| compound | symmetry | system | functional | calculated band gap [eV] | experiment |
|---|---|---|---|---|---|
| Zn2SnSiAs4 | I-42m | at 1.5 GPa | DFT-HSE06 | 0.80 | - |
| HfTaTi3Ir | R3m | - | PBEsol+DMFT | 0.00 | - |
| Pt6CdAg3 | No. 6 | (010)-plane biaxial strain: +1.5% | DFT-HSE06 | 0.00 | - |
| SnGeSi | P3m1 | +2% biaxial strain in the (0001) plane, other dimensions held | DFT-r2SCAN | 0.00 | - |
| CdSnF6 | No. 149 | in the unit cell of MgSnF6 | GW (G₀W₀@PBEsol) | 7.17 | - |
| Sc5In3N8 | No. 47 | - | DFT-r2SCAN | 1.17 | - |
| Cs6Ag3AuI2 | No. 107 | - | DFT-HSE06 | 0.65 | - |
| Sr2CdSi | Amm2 | - | r²SCAN-L | 0.00 | - |
| Al3BP3As | Pmm2 | -1.5% biaxial strain in the (001) plane | DFT-r2SCAN | 0.84 | - |
| HfNbSi2C4 | No. 156 | (0001)-plane biaxial strain: -1.5% | DFT-HSE06 | 0.00 | - |
| HfPd | No. 11 | - | r²SCAN+SOC | 0.00 | - |
| SnPbSeTe | P63mc | on the lattice of SnCdSeTe | DFT-PBEsol | 0.00 | - |
| CdAu5Ag2 | Immm | - | r²SCAN+SOC | 0.00 | - |
| argyrodite Li6PO5Br | - | - | SOGGA | 5.27 | - |
| CaPtBN | No. 129 | in the unit cell of CaNiBN | DFT-r2SCAN | 0.00 | - |
| ScZr3C | No. 221 | - | DFT-HSE06 | 0.00 | - |
| RbScGeBr6 | No. 149 | - | vdW-DF-cx | 2.66 | - |
| Rb2TlI3 | No. 71 | (001)-plane biaxial strain: -0.75% | GW (G₀W₀@HSE06) | 5.49 | - |
| Ca3Al | P4/mmm | on the lattice of Ca3Mg | DFT-PBEsol | 0.00 | - |
| AgCu2AsTe4 | No. 121 | +1.6% biaxial (001) strain at constant perpendicular cell length | DFT-PBEsol | 0.00 | - |
| Hf3ScAg4 | No. 107 | - | HSE12 | 0.00 | - |
| KZnP | P-6m2 | - | DSH | 1.68 | - |
| β-GaSe | - | under 0.5 GPa | rev-vdW-DF2 | 0.70 | GaSe (P63/mmc) at ambient pressure: band gap = 2.0 eV |
| GeO2 | No. 141 | - | DD-r²SCANH | 5.91 | GeO2 (rutile, P42/mnm): band gap = 4.68 eV |